Simulation summary

formula; symmetry; system; method; remark; result; experiment
Cu₃RhTi₄; P4mm; -; HSE06; -; volume 14 Å³/atom; -
orthorhombic ZnGeN2; Pna21; -; WC; doubtful: it includes the strain energy of another functional's geometry; enthalpy of formation -0.3 eV per atom; -
CN₃Zr₄; Pmmm; -; r²SCAN; -; "electron-phonon coupling parameter 0.653; mean free path of electrons at 300 K 6.125 nm"; -
Fe2Al3; I4/mmm; -; LDA+SOC; -; net spin moment 0.0 μB per atom; -
CdY4Zn2Al; R-3m; -; PBEsol; without LO-TO splitting; highest phonon wavenumber at q = 0 (without LO–TO splitting) 252 1/cm; -
SiZn₂; Fm3̄m; biaxial ε_∥ = -1%, (001) plane; r2SCAN+D4; -; "density of electronic states g(E) within roughly 0.2 eV on either side of the Fermi level 0.189 states/eV per atom; average electron speed at the Fermi level 10.10 10⁵ m/s; total energy per atom referenced to zero strain 0.558 meV/atom; average in-plane normal stress (+ tensile, − compressive) -0.823 GPa"; -
AuGaSe₂; P4₂/m; -; PBEsol; -; K_0 9 GPa; -
Fe₃LaO₉Sr₂; P3̄m1; -; PBEsol+DMFT; -; "highest long-lived on-site d-electron moment in the paramagnetic (PM) phase 3.981 μ_B; maximum short-time (τ = 0) d-shell moment 4.108 μ_B"; -
Co₂FeIn₄; I4/mmm; -; PBEsol; doubtful; lowest zone-center optical phonon frequency (negative if imaginary) 48.13 1/cm; -
InGa3AsSb3; P3m1; -; r2SCAN+SOC; -; enthalpy of formation -0.2 eV per atom; -
AlI₈InY₂; P1̄; -; rVV10; without LO-TO splitting; highest phonon wavenumber at q = 0 (without LO–TO splitting) 176 1/cm; -
MoN₂Ti₂V; Imm2; -; PET-OMAD-S (machine-learned potential); -; enthalpy of formation -1.1 eV per atom; -
BaLiSn; P6₃/mmc; -; PBEsol; -; "ρ_calc 4.722 g cm⁻³; average nearest-neighbor distance 3.197 Å; unit-cell parameter a 5.194 Å; c-axis lattice parameter 7.915 Å; average distance from the Li site to its 3 nearest neighbors 2.999 Å"; -
Al₅N₆Sc; P3m1; -; r²SCAN; -; enthalpy of formation -1.6 eV per atom; -
LiScZnZr; P4mm; -; PBEsol+SOC; -; density of electronic states g(E) within roughly 0.2 eV on either side of the Fermi level 1.098 states/eV per atom; -
ordered NiGa₀.₅Al₀.₅; Fm3̄m; -; SOGGA; without LO-TO splitting; highest phonon wavenumber at q = 0 (without LO–TO splitting) 321 1/cm; -
K₃S₄W; I4̄3m; -; PET-MAD-S 1.6 (machine-learned potential); -; "c11 42.08 GPa; c12 3.02 GPa; c44 -7.80 GPa"; -
AlGaZnO4; R3m; -; DSH; -; theoretical band gap 5.4 eV; -
BaGaIrSr; R3m; -; LDA; -; "density of electronic states g(E) within roughly 0.2 eV on either side of the Fermi level 0.782 states/eV per atom; average electron speed at the Fermi level 2.609 10⁵ m/s"; -
K₂Li₂SSe; P4mm; -; r²SCAN; -; enthalpy of formation -1.4 eV per atom; -
Co2C; Pnnm; -1.5% biaxial strain in the (001) plane; HSE06; -; theoretical band gap 0.0 eV; -
Mg3Sc3Rh2; P-62m; -; LDA; -; density of electronic states g(E) within roughly 0.2 eV on either side of the Fermi level 0.694 states/eV per atom; -
Sr2ZrAlO6; Fm-3m; -; OFR2; -; enthalpy of formation -3.1 eV per atom; -
CoZr₂; I4/mmm; -; PBEsol; -; "v_L (polycrystal) 4.972 km s⁻¹; polycrystalline shear wave velocity 2.399 km s⁻¹; elastic Debye temperature θ_D 308.7 K"; "CoZr2 (I4/mcm): Debye temperature 260 K (polycrystal, calorimetric, T^3 term of low-temperature specific heat at 9 T); CoZr2 (tetragonal CuAl2-type, I4/mcm): transverse speed of sound 1.736 km/s (300 K, ultrasonic sound velocity)"